DFT results

Formula & Space group & System & Method & Volume [Å³/atom] & lab value \\
\hline
NbW$_4$Mo intermetallic & C2/m & at 6 GPa & DFT-PBEsol & 15.6 & - \\
Ga$_2$Se$_2$Te & R3m & - & optB88-vdW & 24.8 & Ga2Se2Te (I41md): volume = 28.26 Å³/atom (diffraction) \\
BaZn$_2$GaSi (barium zinc gallium silicide) & I4mm & - & PBEsol+D3(BJ)+U & 19.5 & - \\
SSeZr & P3m1 & - & rVV10 & 24.5 & - \\